{"compound": "C14 Laves phase TiFe2", "system": "-1.6% isotropic strain within the (0001) plane", "method": "PET-OMat-S (machine-learned potential)", "volume [Å³/atom]": 12.4, "experiment": "unstrained TiFe2 (P63/mmc): volume 12.89 Å³/atom (diffraction)"}
{"compound": "ordered Mg0.5Zn0.5", "space_group": "P6_3/mmc, no. 194", "system": "-2% isotropic strain within the (0001) plane", "method": "DFT (PBEsol)", "volume [Å³/atom]": 17.1}
{"compound": "Si5C7", "space_group": "Amm2, no. 38", "method": "DFT-LDA", "volume [Å³/atom]": 12.3}
{"compound": "RbAuSe", "space_group": "Cmcm", "system": "+2.4% biaxial strain in the (100) plane", "method": "PET-OMat-S (machine-learned potential)", "remark": "doubtful: it relaxed to a cell whose proportions differ from the given one's by over 8%", "volume [Å³/atom]": 37.5, "experiment": "unstrained RbAuSe (Cmcm): volume 31.76 Å³/atom (diffraction)"}
{"compound": "Mn2MgF6", "space_group": "P-3m1, no. 164", "method": "DFT (PBE)", "remark": "not the ground state", "volume [Å³/atom]": 11.4}
{"compound": "2H-GaAs", "system": "ε_[11-20] = -2.25%, uniaxial", "method": "DFT-LDA", "volume [Å³/atom]": 22.0, "experiment": "unstrained GaAs (F-43m): volume 22.59 Å³/atom (diffraction)"}
{"compound": "C40 NbSi2", "system": "ε_[1-100] = +1.5%, uniaxial", "method": "DFT (PBEsol)", "volume [Å³/atom]": 14.5, "experiment": "unstrained NbSi2 (P6222): volume 14.60 Å³/atom (diffraction)"}
{"compound": "BiSbSe3", "space_group": "R3m", "system": "-0.5% uniaxial strain along [11-20]", "method": "PBE+D3(BJ)", "volume [Å³/atom]": 27.1}
{"compound": "ordered Hf0.5Zr0.5N", "space_group": "Amm2, no. 38", "method": "DFT (PBEsol)", "volume [Å³/atom]": 11.6}
{"compound": "ordered Mg0.25Cd0.75O", "space_group": "Amm2, no. 38", "method": "PET-OMat-S (machine-learned potential)", "volume [Å³/atom]": 16.5}
{"compound": "CdMnTe2", "space_group": "I-42d, no. 122", "system": "under 1.5 GPa", "method": "PET-OMat-S (machine-learned potential)", "volume [Å³/atom]": 32.7}
{"compound": "Ga3P2As", "space_group": "Imm2, no. 44", "method": "PET-MAD-S 1.6 (machine-learned potential)", "volume [Å³/atom]": 21.1}